| Compound | Space group | Case | Functional | Remark | Result | measured |
|---|---|---|---|---|---|---|
| Y7Ga3N2 | P2/m | - | r2SCAN | - | lattice constant a 4.762 Å; lattice constant b 4.621 Å; unit-cell edge length c 12.16 Å | - |
| E-phase NiTiSi | - | - | r2SCAN | - | lattice constant a 6.127 Å; lattice constant b 3.641 Å; unit-cell edge length c 6.967 Å | a = 6.139 Å (powder, Guinier X-ray diffraction, on the paper's own axes) |
| PbIn₉Zr₄Mg₂ | No. 8 | intermediate pair | r2SCAN | - | lattice constant a 12.62 Å; lattice constant b 8.917 Å; unit-cell edge length c 12.67 Å; d_min(Pb–Pb) 4.278 Å | - |
| ordered Sc₃In₀.₅Ga₀.₅ | No. 123 | - | r2SCAN | - | lattice constant a 4.457 Å; unit-cell edge length c 8.882 Å | - |
| Ni₂RhIr | No. 119 | Pd atom occupying an Ir lattice site (PdIr), 1 of 9 replaced | r2SCAN | - | lattice constant a 3.623 Å; unit-cell edge length c 7.476 Å; average of the 12 shortest interatomic distances from the doping site 2.614 Å; ΔV/V (per-atom volumes) 0.201 % | - |
| La₂MgO₄ | No. 64 | Ga atom occupying a Mg lattice site (GaMg), 1 of 4 replaced | r2SCAN | - | lattice constant a 5.475 Å; lattice constant b 12.62 Å; unit-cell edge length c 5.476 Å; average of the 4 shortest interatomic distances from the doping site 1.897 Å; ΔV/V (per-atom volumes) -1.719 % | - |
| PdLa₂BaO₅ | No. 127 | Cl atom occupying an O lattice site (ClO) (6-fold site), 1 of 20 replaced | HSE06 | - | lattice constant a 6.932 Å; unit-cell edge length c 6.040 Å; mean distance between the dopant and the closest atom 2.331 Å; ΔV/V (per-atom volumes) 3.822 % | - |
| Ca2LaRuO6 | R-3 | - | r2SCAN | - | lattice constant a 5.920 Å; unit-cell edge length c 13.90 Å | - |
| ordered TiIn₀.₅Al₀.₅ | No. 123 | Mo atom occupying a Ti lattice site (MoTi), 1 of 16 replaced | r2SCAN | - | lattice constant a 2.895 Å; unit-cell edge length c 8.310 Å; average of the 12 shortest interatomic distances from the doping site 2.891 Å; ΔV/V (per-atom volumes) -0.545 % | - |
| PdPt₃Ca₂Ge₄ | No. 21 | - | PBEsol | - | lattice constant a 6.014 Å; lattice constant b 6.027 Å; unit-cell edge length c 10.19 Å | - |
| anti-ReO3 cuprous nitride | - | Ir atom occupying a Cu lattice site (IrCu), 1 of 24 replaced | r2SCAN | - | lattice constant a 3.799 Å; average of the 2 shortest interatomic distances from the doping site 1.978 Å; ΔV/V (per-atom volumes) 0.792 % | - |
| InTi₃ | No. 59 | - | r2SCAN | - | lattice constant a 4.786 Å; lattice constant b 5.709 Å; unit-cell edge length c 5.275 Å; crystallographic density Dx 5.954 g/cm³; avg. NN distance rNN 2.836 Å; minimum interatomic distance 2.817 Å | - |
| Tl₃Fr₂I₅ | No. 12 | - | r2SCAN | - | lattice constant a 18.72 Å; lattice constant b 5.129 Å; unit-cell edge length c 13.31 Å | - |
| Fe₂MnSi | No. 225 | Bi atom occupying a Si lattice site (BiSi), 1 of 8 replaced | r2SCAN | doubtful: the cells may be in different spin or electronic states, so their differences needn't come from the stated change | lattice constant a 5.645 Å; average of the 8 shortest interatomic distances from the doping site 2.589 Å; ΔV/V (per-atom volumes) 5.341 % | - |
| SnHfSr₂O₆ | No. 14 | Zr atom occupying a Hf lattice site (ZrHf), 1 of 4 replaced | r2SCAN | - | lattice constant a 5.749 Å; lattice constant b 5.767 Å; unit-cell edge length c 9.957 Å; average of the 6 shortest interatomic distances from the doping site 2.086 Å; ΔV/V (per-atom volumes) 0.236 % | - |
| ilmenite CdSnO3 | R-3 | Er substituting for Sn, 1 in 8 | PBEsol | - | lattice constant a 5.505 Å; unit-cell edge length c 14.94 Å; average of the 6 shortest interatomic distances from the doping site 2.174 Å; ΔV/V (per-atom volumes) 0.718 % | - |